Calculated properties

Q: What does Boltzmann equation in r2SCAN give for zircon-type HfO4Si?
A: The fraction of the phonon thermal conductivity carried by interband tunneling at room temperature (r2SCAN BTE) is 2.00 %, the r2SCAN Boltzmann-transport lattice thermal conductivity anisotropy (highest/lowest direction) at room temperature is 1.15, the smallest eigenvalue of the κL tensor at room temperature (r2SCAN-BTE) is 19.36 W m⁻¹ K⁻¹, the mean relative phonon linewidth at room temperature (BTE, r2SCAN) is 1.00 %, the Tr(κL)/3 at room temperature from DFT (r2SCAN) and the Boltzmann transport equation is 20.33 W m⁻¹ K⁻¹ and the mean phonon thermal conductivity κph at room temperature and 20 nm grain size calculated with the r2SCAN functional is 6 W m⁻¹ K⁻¹.
Experimentally, it has a thermal conductivity of 13.3 W/(m K) (polycrystal, 97.6% dense, 303 K, laser flash and hot disk).

Task: estimate the Boltzmann equation in r2SCAN+rVV10 result for trigonal Ge2Te3 in P-31m, No. 162.
Answer: fraction of the phonon thermal conductivity carried by interband tunneling at room temperature (r2SCAN BTE) 6.00 % and mean relative phonon linewidth at room temperature (BTE, r2SCAN) 2.70 %

Task: estimate the Boltzmann equation in r2SCAN+rVV10 result for monoclinic GeSbTe4Y in Cm, No. 8.
Answer: fraction of the phonon thermal conductivity carried by interband tunneling at room temperature (r2SCAN BTE) 4.00 %, r2SCAN Boltzmann-transport lattice thermal conductivity anisotropy (highest/lowest direction) at room temperature 2.98, smallest eigenvalue of the κL tensor at room temperature (r2SCAN-BTE) 0.87 W m⁻¹ K⁻¹, mean relative phonon linewidth at room temperature (BTE, r2SCAN) 1.80 % and Tr(κL)/3 at room temperature from DFT (r2SCAN) and the Boltzmann transport equation 1.68 W m⁻¹ K⁻¹

Task: estimate the Boltzmann equation in r2SCAN result for CuGaTeS in Cc.
Answer: fraction of the phonon thermal conductivity carried by interband tunneling at room temperature (r2SCAN BTE) 0.96 %, r2SCAN Boltzmann-transport lattice thermal conductivity anisotropy (highest/lowest direction) at room temperature 1.27, smallest eigenvalue of the κL tensor at room temperature (r2SCAN-BTE) 7.06 W m⁻¹ K⁻¹, mean relative phonon linewidth at room temperature (BTE, r2SCAN) 1.85 % and directionally averaged lattice contribution to the thermal conductivity at room temperature (DFT, r2SCAN) 8 W m⁻¹ K⁻¹

Q: What does Boltzmann equation in r2SCAN give for tetragonal ordered Sn0.25Ge0.5Si0.25 in I-42d, No. 122?
A: The fraction of the phonon thermal conductivity carried by interband tunneling at room temperature (r2SCAN BTE) is 0.58 %, the r2SCAN Boltzmann-transport lattice thermal conductivity anisotropy (highest/lowest direction) at room temperature is 1.17, the smallest eigenvalue of the κL tensor at room temperature (r2SCAN-BTE) is 25.97 W m⁻¹ K⁻¹, the mean relative phonon linewidth at room temperature (BTE, r2SCAN) is 0.26 % and the Tr(κL)/3 at room temperature from DFT (r2SCAN) and the Boltzmann transport equation is 28.91 W m⁻¹ K⁻¹.

Q: What does Boltzmann equation in r2SCAN+rVV10 give for orthorhombic AlPSi in Pmn2_1, No. 31?
A: The fraction of the phonon thermal conductivity carried by interband tunneling at room temperature (r2SCAN BTE) is 0.54 %, the r2SCAN Boltzmann-transport lattice thermal conductivity anisotropy (highest/lowest direction) at room temperature is 1.14, the smallest eigenvalue of the κL tensor at room temperature (r2SCAN-BTE) is 75.77 W m⁻¹ K⁻¹, the mean relative phonon linewidth at room temperature (BTE, r2SCAN) is 0.32 %, the Tr(κL)/3 at room temperature from DFT (r2SCAN) and the Boltzmann transport equation is 80.99 W m⁻¹ K⁻¹ and the r²SCAN+rVV10 κl,avg at room temperature and grain size d = 20 nm is 11.41 W m⁻¹ K⁻¹.

Q: What does Boltzmann equation in r2SCAN give for rhombohedral B6Be4O12S in R3c, No. 161?
A: The fraction of the phonon thermal conductivity carried by interband tunneling at room temperature (r2SCAN BTE) is 24.43 %, the r2SCAN Boltzmann-transport lattice thermal conductivity anisotropy (highest/lowest direction) at room temperature is 1.14, the smallest eigenvalue of the κL tensor at room temperature (r2SCAN-BTE) is 4.59 W m⁻¹ K⁻¹, the mean relative phonon linewidth at room temperature (BTE, r2SCAN) is 3.17 % and the directionally averaged lattice contribution to the thermal conductivity at room temperature (DFT, r2SCAN) is 4.8 W m⁻¹ K⁻¹.

Q: What does Boltzmann equation in r2SCAN give for Cs4NiPdSbP3 in P21/m?
A: The fraction of the phonon thermal conductivity carried by interband tunneling at room temperature (r2SCAN BTE) is 26.52 %, the r2SCAN Boltzmann-transport lattice thermal conductivity anisotropy (highest/lowest direction) at room temperature is 2.21, the smallest eigenvalue of the κL tensor at room temperature (r2SCAN-BTE) is 0.30 W m⁻¹ K⁻¹, the mean relative phonon linewidth at room temperature (BTE, r2SCAN) is 4.24 % and the directionally averaged lattice contribution to the thermal conductivity at room temperature (DFT, r2SCAN) is 0.44 W m⁻¹ K⁻¹.

Task: estimate the Boltzmann equation in r2SCAN+rVV10 result for trigonal ordered RbNaSnSbBr0.5Cl0.5 in P-3m1, No. 164.
Answer: fraction of the phonon thermal conductivity carried by interband tunneling at room temperature (r2SCAN BTE) 9.13 %, r2SCAN Boltzmann-transport lattice thermal conductivity anisotropy (highest/lowest direction) at room temperature 1.88, smallest eigenvalue of the κL tensor at room temperature (r2SCAN-BTE) 0.78 W m⁻¹ K⁻¹, mean relative phonon linewidth at room temperature (BTE, r2SCAN) 3.64 % and Tr(κL)/3 at room temperature from DFT (r2SCAN) and the Boltzmann transport equation 1.25 W m⁻¹ K⁻¹

Task: estimate the Boltzmann equation in r2SCAN result for Heusler alloy GeRu2Ti.
Answer: fraction of the phonon thermal conductivity carried by interband tunneling at room temperature (r2SCAN BTE) 0.00 % and mean relative phonon linewidth at room temperature (BTE, r2SCAN) 0.30 %

Q: What does Boltzmann equation in r2SCAN give for monoclinic ordered Hg0.25Cd0.5Zn0.25Sb in Pc, No. 7?
A: The fraction of the phonon thermal conductivity carried by interband tunneling at room temperature (r2SCAN BTE) is 29.40 %, the r2SCAN Boltzmann-transport lattice thermal conductivity anisotropy (highest/lowest direction) at room temperature is 1.27, the smallest eigenvalue of the κL tensor at room temperature (r2SCAN-BTE) is 0.40 W m⁻¹ K⁻¹, the mean relative phonon linewidth at room temperature (BTE, r2SCAN) is 6.53 % and the Tr(κL)/3 at room temperature from DFT (r2SCAN) and the Boltzmann transport equation is 0.47 W m⁻¹ K⁻¹.

Task: estimate the Boltzmann equation in r2SCAN result for Ba3Zr2O7 in I4/mmm.
Answer: fraction of the phonon thermal conductivity carried by interband tunneling at room temperature (r2SCAN BTE) 14.00 %, r2SCAN Boltzmann-transport lattice thermal conductivity anisotropy (highest/lowest direction) at room temperature 1.89, smallest eigenvalue of the κL tensor at room temperature (r2SCAN-BTE) 1.97 W m⁻¹ K⁻¹, mean relative phonon linewidth at room temperature (BTE, r2SCAN) 4.40 % and directionally averaged lattice contribution to the thermal conductivity at room temperature (DFT, r2SCAN) 3.1 W m⁻¹ K⁻¹

Q: What does Boltzmann equation in r2SCAN give for orthorhombic BeGeLi2S4 in C222_1, No. 20?
A: The fraction of the phonon thermal conductivity carried by interband tunneling at room temperature (r2SCAN BTE) is 4.03 %, the r2SCAN Boltzmann-transport lattice thermal conductivity anisotropy (highest/lowest direction) at room temperature is 1.39, the smallest eigenvalue of the κL tensor at room temperature (r2SCAN-BTE) is 4.19 W m⁻¹ K⁻¹, the mean relative phonon linewidth at room temperature (BTE, r2SCAN) is 1.94 % and the directionally averaged lattice contribution to the thermal conductivity at room temperature (DFT, r2SCAN) is 5 W m⁻¹ K⁻¹.

Q: What does Boltzmann equation in r2SCAN+rVV10 give for tetragonal ordered Mg0.5Cd0.5GeAs2 in I-4, No. 82?
A: The fraction of the phonon thermal conductivity carried by interband tunneling at room temperature (r2SCAN BTE) is 0.88 %, the r2SCAN Boltzmann-transport lattice thermal conductivity anisotropy (highest/lowest direction) at room temperature is 1.07, the smallest eigenvalue of the κL tensor at room temperature (r2SCAN-BTE) is 8.06 W m⁻¹ K⁻¹, the mean relative phonon linewidth at room temperature (BTE, r2SCAN) is 0.87 % and the average lattice thermal conductivity at room temperature (r2SCAN+rVV10) is 8.4 W m⁻¹ K⁻¹.

Q: What does Boltzmann equation in r2SCAN give for zinc-blende GaN in F-43m?
A: The fraction of the phonon thermal conductivity carried by interband tunneling at room temperature (r2SCAN BTE) is 1.00 %, the r2SCAN Boltzmann-transport lattice thermal conductivity anisotropy (highest/lowest direction) at room temperature is 1.00, the smallest eigenvalue of the κL tensor at room temperature (r2SCAN-BTE) is 224.11 W m⁻¹ K⁻¹, the mean relative phonon linewidth at room temperature (BTE, r2SCAN) is 0.20 % and the directionally averaged lattice contribution to the thermal conductivity at room temperature (DFT, r2SCAN) is 224.0 W m⁻¹ K⁻¹.
Measurements on GaN (phase not stated) find a thermal conductivity of 2.1 W/(cm K), or 210 W/(m K) (298 K, high-quality single crystal).

Q: What does Boltzmann equation in r2SCAN give for orthorhombic AuLi2TaTe4 in Pma2, No. 28?
A: The fraction of the phonon thermal conductivity carried by interband tunneling at room temperature (r2SCAN BTE) is 5.66 %, the r2SCAN Boltzmann-transport lattice thermal conductivity anisotropy (highest/lowest direction) at room temperature is 1.39, the smallest eigenvalue of the κL tensor at room temperature (r2SCAN-BTE) is 0.81 W m⁻¹ K⁻¹, the mean phonon Γ/ω (r2SCAN, 300 K) is 4.2 % and the Tr(κL)/3 at room temperature from DFT (r2SCAN) and the Boltzmann transport equation is 0.94 W m⁻¹ K⁻¹.

Task: estimate the Boltzmann equation in r2SCAN result for monoclinic GdNbO4 in C2/c, No. 15.
Answer: fraction of the phonon thermal conductivity carried by interband tunneling at room temperature (r2SCAN BTE) 8.27 % and mean phonon Γ/ω (r2SCAN, 300 K) 2.4 %

Q: What does Boltzmann equation in r2SCAN give for K2Zn3SnP4 in Cm?
A: The fraction of the phonon thermal conductivity carried by interband tunneling at room temperature (r2SCAN BTE) is 6.20 %, the r2SCAN Boltzmann-transport lattice thermal conductivity anisotropy (highest/lowest direction) at room temperature is 3.15, the smallest eigenvalue of the κL tensor at room temperature (r2SCAN-BTE) is 0.99 W m⁻¹ K⁻¹, the mean relative phonon linewidth at room temperature (BTE, r2SCAN) is 3.05 % and the directionally averaged lattice contribution to the thermal conductivity at room temperature (DFT, r2SCAN) is 2.3 W m⁻¹ K⁻¹.

Task: estimate the Boltzmann equation in r2SCAN+rVV10 result for orthorhombic GeS in Pnma.
Answer: fraction of the phonon thermal conductivity carried by interband tunneling at room temperature (r2SCAN BTE) 3.00 %, r2SCAN Boltzmann-transport lattice thermal conductivity anisotropy (highest/lowest direction) at room temperature 5.81, smallest eigenvalue of the κL tensor at room temperature (r2SCAN-BTE) 1.90 W m⁻¹ K⁻¹, mean relative phonon linewidth at room temperature (BTE, r2SCAN) 1.20 % and average lattice thermal conductivity at room temperature (r2SCAN+rVV10) 5.7 W m⁻¹ K⁻¹
Experiment gives it a thermal conductivity of 2 W/(m K) (single crystal, 298 K, approximate).

Q: What does Boltzmann equation in r2SCAN+rVV10 give for orthorhombic Au2BaS4Sn in I222, No. 23?
A: The fraction of the phonon thermal conductivity carried by interband tunneling at room temperature (r2SCAN BTE) is 6.69 %, the r2SCAN Boltzmann-transport lattice thermal conductivity anisotropy (highest/lowest direction) at room temperature is 2.60, the smallest eigenvalue of the κL tensor at room temperature (r2SCAN-BTE) is 0.65 W m⁻¹ K⁻¹, the mean relative phonon linewidth at room temperature (BTE, r2SCAN) is 2.88 % and the Tr(κL)/3 at room temperature from DFT (r2SCAN) and the Boltzmann transport equation is 1.21 W m⁻¹ K⁻¹.

Task: estimate the Boltzmann equation in r2SCAN result for hexagonal AgCuGa2O4 in P-6m2, No. 187.
Answer: fraction of the phonon thermal conductivity carried by interband tunneling at room temperature (r2SCAN BTE) 1.23 %, r2SCAN Boltzmann-transport lattice thermal conductivity anisotropy (highest/lowest direction) at room temperature 1.41, smallest eigenvalue of the κL tensor at room temperature (r2SCAN-BTE) 19.74 W m⁻¹ K⁻¹, mean relative phonon linewidth at room temperature (BTE, r2SCAN) 1.62 %, Tr(κL)/3 at room temperature from DFT (r2SCAN) and the Boltzmann transport equation 22.46 W m⁻¹ K⁻¹ and mean phonon thermal conductivity κph at room temperature and 50 nm grain size calculated with the r2SCAN functional 10.3 W m⁻¹ K⁻¹

Task: estimate the Boltzmann equation in r2SCAN result for orthorhombic ordered CdSe0.5S0.5 in Pna2_1, No. 33.
Answer: fraction of the phonon thermal conductivity carried by interband tunneling at room temperature (r2SCAN BTE) 1.78 %, r2SCAN Boltzmann-transport lattice thermal conductivity anisotropy (highest/lowest direction) at room temperature 1.11, smallest eigenvalue of the κL tensor at room temperature (r2SCAN-BTE) 6.69 W m⁻¹ K⁻¹, mean relative phonon linewidth at room temperature (BTE, r2SCAN) 2.22 %, Tr(κL)/3 at room temperature from DFT (r2SCAN) and the Boltzmann transport equation 7.09 W m⁻¹ K⁻¹ and mean phonon thermal conductivity κph at room temperature and 50 nm grain size calculated with the r2SCAN functional 2 W m⁻¹ K⁻¹

Task: estimate the Boltzmann equation in r2SCAN result for monoclinic MgO8P2Sn in C2/m, No. 12.
Answer: fraction of the phonon thermal conductivity carried by interband tunneling at room temperature (r2SCAN BTE) 3.16 %, r2SCAN Boltzmann-transport lattice thermal conductivity anisotropy (highest/lowest direction) at room temperature 2.34, smallest eigenvalue of the κL tensor at room temperature (r2SCAN-BTE) 4.53 W m⁻¹ K⁻¹, mean relative phonon linewidth at room temperature (BTE, r2SCAN) 1.60 %, Tr(κL)/3 at room temperature from DFT (r2SCAN) and the Boltzmann transport equation 8.10 W m⁻¹ K⁻¹ and mean phonon thermal conductivity κph at room temperature and 20 nm grain size calculated with the r2SCAN functional 3.5 W m⁻¹ K⁻¹

Q: What does Boltzmann equation in r2SCAN give for α-Al2O3 in R-3c?
A: The fraction of the phonon thermal conductivity carried by interband tunneling at room temperature (r2SCAN BTE) is 2.00 %, the r2SCAN Boltzmann-transport lattice thermal conductivity anisotropy (highest/lowest direction) at room temperature is 1.10, the smallest eigenvalue of the κL tensor at room temperature (r2SCAN-BTE) is 34.67 W m⁻¹ K⁻¹, the mean relative phonon linewidth at room temperature (BTE, r2SCAN) is 0.70 % and the directionally averaged lattice contribution to the thermal conductivity at room temperature (DFT, r2SCAN) is 35.8 W m⁻¹ K⁻¹.
When it is measured, the thermal conductivity is 0.35 W/(cm K) (sapphire, 300 K).

Q: What does Boltzmann equation in r2SCAN give for tetragonal AgBO4Zn2 in I-42m, No. 121?
A: The fraction of the phonon thermal conductivity carried by interband tunneling at room temperature (r2SCAN BTE) is 3.19 %, the r2SCAN Boltzmann-transport lattice thermal conductivity anisotropy (highest/lowest direction) at room temperature is 1.36, the smallest eigenvalue of the κL tensor at room temperature (r2SCAN-BTE) is 5.26 W m⁻¹ K⁻¹, the mean relative phonon linewidth at room temperature (BTE, r2SCAN) is 2.00 %, the Tr(κL)/3 at room temperature from DFT (r2SCAN) and the Boltzmann transport equation is 6.52 W m⁻¹ K⁻¹ and the mean phonon thermal conductivity κph at room temperature and 20 nm grain size calculated with the r2SCAN functional is 2.9 W m⁻¹ K⁻¹.

Task: estimate the Boltzmann equation in r2SCAN result for orthorhombic CaO3Sn.
Answer: fraction of the phonon thermal conductivity carried by interband tunneling at room temperature (r2SCAN BTE) 7.85 %, r2SCAN Boltzmann-transport lattice thermal conductivity anisotropy (highest/lowest direction) at room temperature 1.07, lowest directional κL at room temperature (r2SCAN) 6.60 W m⁻¹ K⁻¹, mean relative phonon linewidth at room temperature (BTE, r2SCAN) 1.96 % and Tr(κL)/3 at room temperature from DFT (r2SCAN) and the Boltzmann transport equation 6.84 W m⁻¹ K⁻¹
When it is measured, the thermal conductivity is 0.0302 W/(cm K) (ceramic, 317.9 K, sample density 5.08 g/cm3, water absorption 0.57%, longitudinal heat flow).

Q: What does Boltzmann equation in r2SCAN+rVV10 give for SnGe2Te3 in P3m1?
A: The fraction of the phonon thermal conductivity carried by interband tunneling at room temperature (r2SCAN BTE) is 6.00 % and the mean relative phonon linewidth at room temperature (BTE, r2SCAN) is 2.60 %.

Task: estimate the Boltzmann equation in r2SCAN+rVV10 result for orthorhombic Hg2MgS3 in Imm2, No. 44.
Answer: fraction of the phonon thermal conductivity carried by interband tunneling at room temperature (r2SCAN BTE) 14.85 %, r2SCAN Boltzmann-transport lattice thermal conductivity anisotropy (highest/lowest direction) at room temperature 3.39, smallest eigenvalue of the κL tensor at room temperature (r2SCAN-BTE) 0.48 W m⁻¹ K⁻¹, mean relative phonon linewidth at room temperature (BTE, r2SCAN) 6.85 % and Tr(κL)/3 at room temperature from DFT (r2SCAN) and the Boltzmann transport equation 0.92 W m⁻¹ K⁻¹

Task: estimate the Boltzmann equation in r2SCAN result for tetragonal O6Sc2W in P4_2/mnm, No. 136.
Answer: fraction of the phonon thermal conductivity carried by interband tunneling at room temperature (r2SCAN BTE) 6.18 %, r2SCAN Boltzmann-transport lattice thermal conductivity anisotropy (highest/lowest direction) at room temperature 1.10, smallest eigenvalue of the κL tensor at room temperature (r2SCAN-BTE) 9.48 W m⁻¹ K⁻¹, mean relative phonon linewidth at room temperature (BTE, r2SCAN) 2.30 % and directionally averaged lattice contribution to the thermal conductivity at room temperature (DFT, r2SCAN) 10.13 W m⁻¹ K⁻¹

Q: What does Boltzmann equation in r2SCAN give for orthorhombic ordered ReSe0.5S1.5 in Imm2, No. 44?
A: The fraction of the phonon thermal conductivity carried by interband tunneling at room temperature (r2SCAN BTE) is 0.00 %, the ratio of the largest to the smallest principal lattice thermal conductivity at room temperature in r2SCAN with van der Waals interactions is 1.1, the smallest eigenvalue of the κL tensor at room temperature (r2SCAN-BTE) is 21.88 W m⁻¹ K⁻¹, the mode-averaged phonon linewidth normalized by frequency at room temperature in r2SCAN with van der Waals corrections is 0.2 % and the Tr(κL)/3 at room temperature from DFT (r2SCAN) and the Boltzmann transport equation is 22.88 W m⁻¹ K⁻¹.

Task: estimate the Boltzmann equation in r2SCAN result for triclinic Ba2Sb4Si in P-1, No. 2.
Answer: fraction of the phonon thermal conductivity carried by interband tunneling at room temperature (r2SCAN BTE) 8.26 % and mean relative phonon linewidth at room temperature (BTE, r2SCAN) 1.82 %

Q: What does Boltzmann equation in r2SCAN+rVV10 give for Hg2As3P in Cm?
A: The fraction of the phonon thermal conductivity carried by interband tunneling at room temperature (r2SCAN BTE) is 1.00 % and the mean relative phonon linewidth at room temperature (BTE, r2SCAN) is 1.20 %.